Computed values

When the rhombohedral Zr4CN3(01-18) surface (R-3m) is calculated with r²SCAN, the work function is 2.38 eV.
We ran r²SCAN on tetragonal Fe3Pd4Cu (P4/mmm) and found that its bulk elastic modulus is 179 GPa.
We ran r2SCAN+DMFT at 600 K with a fixed double counting, paramagnetic on Ti3SnO (Cmcm) and found that its DMFT bandgap Eg in the PM phase is 0.0 eV, its effective mass enhancement from dynamical mean-field theory is 1.25, its γ per formula unit (DMFT) is 9.9 mJ/(mol K²), its instantaneous local moment (DFT+DMFT) is 1.61 μ_B and its DMFT persistent local moment is 0.16 μ_B.
We ran GGA-PBEsol on MAX-phase V2GaN (temperature: 300) (remark: without scattering by electrons; metallic, and in good metals electrons carry most of the heat; the lattice part leaves out scattering by electrons, so may be too high) and found that its κL in the highest-conductivity direction (BTE, PBEsol, 300 K) is 18.80 W/mK, its κl,avg (300 K, isotopically pure, BTE, PBEsol) is 16.26 W/mK, its κL along a at 300 K (PBEsol, phonon BTE) is 18.80 W/mK, its lattice thermal conductivity along the b axis at 300 K from the Boltzmann transport equation with PBEsol is 18.80 W/mK and its κL along the c axis at 300 K from the phonon BTE with PBEsol is 10.29 W/mK.
We ran r²SCAN on KNi2S2 (I4/mmm) and found that its cell volume per atom is 18.0 Å³ per atom. As measured, KNi2S2 (I4/mmm) has a volume of 18.44 Å³/atom (diffraction).
When the rocksalt ScSb(100) surface is calculated with r²SCAN, the work function is 4.28 eV.
When trigonal NaLaMgH6 (P3) is calculated with r²SCAN, the average H2 desorption energy for complete release is 1.33 eV per molecule and the relative mass loss Δm/m0 on full H2 removal is 3.15 %.
We ran r2SCAN+rVV10 on monoclinic Cu2Al2Te3Se (C2) and found that its G is 28 GPa and its E is 73 GPa.
We ran HSE on rhombohedral CdCl2 (R-3m) and found that its computed bandgap is 4.85 eV. As measured, CdCl2 (R-3m) has a band gap of 6.4 eV (single crystal, near-normal-incidence reflectance).
When the monoclinic Hg2CdS3(010) surface (Cc) is calculated with r2SCAN+rVV10 (remark: perhaps lowered by a distortion), the surface energy γ is 0.45 J m-2.
When K2RuO4 (Pnma) is calculated with r²SCAN, the cell volume per atom is 17.9 Å³ per atom.
We ran r²SCAN on tetragonal YMnB (P4/nmm) (remark: the magnetic order is undecided) and found that its total magnetic moment per atom is 0.69 Bohr magnetons per atom.